Simulation summary

DFT-LDA predicts that L12 Pt3Sn (at 4 gigapascals) has a D(E) averaged from about 0.2 eV below to about 0.2 eV above EF of 0.284 states/eV per atom and an average electron speed at the Fermi level of 3.252 10⁵ m/s.
DFT (PBEsol) gives hafnium zirconium boride (HfZrB2) (space group #26) a D(E) averaged from about 0.2 eV below to about 0.2 eV above EF of 0.554 states/eV per atom.
DFT (PBEsol) gives Na2Ni2CS (space group #99) a D(E) averaged from about 0.2 eV below to about 0.2 eV above EF of 0.449 states/eV per atom.
DFT (PBE) predicts that Ca2TiNbO6 (space group P4/mmm) has a D(E) averaged from about 0.2 eV below to about 0.2 eV above EF of 0.194 states/eV per atom.
PET-OMat-S (machine-learned potential) predicts that RuCoPdNi (space group Pmmm) has a Voigt–Reuss–Hill shear modulus of 86.46 GPa, a VRH Young's modulus of 225.1 GPa, a Hill-averaged Poisson ratio of 0.302, a polycrystalline longitudinal sound velocity of 5.383 km/s, an isotropic aggregate VS of 2.867 km/s and an elastic Debye temperature θD of 407.4 K.
Experiment gives CdTe (F-43m) a volume of 34.01 Å³/atom (diffraction). Stillinger-Weber (force field) predicts that wurtzite CdTe (space group P63mc) has an average volume per atom of 34.0 A^3/atom.
PET-OMat-S (machine-learned potential) gives Si2GeSn (space group #160) (shear strain of +3% between the [11-20] and [0001] directions) a strain energy of 2.422 meV/atom and a shear stress of 1.024 GPa.
In experiments on CaO (NaCl type, Fm-3m) at ambient pressure, the smallest direct gap is 6.88 eV (single crystal, 2 K, direct gap at X point). HSE06@PBE predicts that CaO (calcium oxide) (at 3 gigapascals) has a computed direct band gap of 6.019 eV.
GFN1-xTB (tight binding) predicts that Ge5Si3 (space group #160) (+0.75% [0001] uniaxial strain) (remark: doubtful: the gap is so narrow that the bands may be inverted) has an effective mass of electrons of 0.28 m_0.
MACE-MPA-0 (machine-learned potential) predicts that Al3N2P (space group P3m1) has an elastic stiffness constant C44 of 62.38 GPa, a Hill-averaged Poisson ratio of 0.299, a Vickers hardness HV from an empirical formula of 9.877 GPa, a polycrystalline longitudinal sound velocity of 8.928 km/s, an isotropic aggregate VS of 4.783 km/s and an elastic Debye temperature θD of 667.2 K.
PBE+D3(BJ) gives iron niobium selenide (FeNbSe4) (space group #8) (-1% isotropic strain within the (100) plane) an a of 12.74 Å, a b-axis lattice constant of 3.343 Å, a cell length c of 5.515 Å, a mass density of 6.641 g/cm^3, an avg. NN distance rNN of 2.434 Å and a minimum first-shell coordination distance d_min of Fe of 2.407 Å.
DFT (PBE) gives the Ni-Au-In compound NiAuIn2 (space group #10) (remark: doubtful: it includes the strain energy of another functional's geometry) a ΔHf of -0.16 eV/atom.
In experiments on unstrained SiC (cubic, F-43m), the smallest direct gap is 6.0 eV (300 K). B3LYP gives 3C-SiC (space group F-43m) (+3% biaxial strain in the (001) plane, other dimensions held) a computed direct band gap of 6.279 eV.
bond-order (force field) gives GaAs (gallium arsenide) (-0.75% isotropic strain within the (110) plane) a strain energy of 1.191 meV/atom and a mean biaxial stress (tension positive) of -1.127 GPa.
DFT (PBEsol) predicts that MgFeO2 (space group P4/mmm) has a mass density of 4.740 g/cm^3, an avg. NN distance rNN of 1.979 Å, an a of 3.717 Å, a cell length c of 2.844 Å and a mean distance between the magnesium site and the 8 closest atoms of 2.340 Å.
HSE06 hybrid DFT gives Cd2Zn3S4Se (space group #160) a computed Eg of 2.41 eV.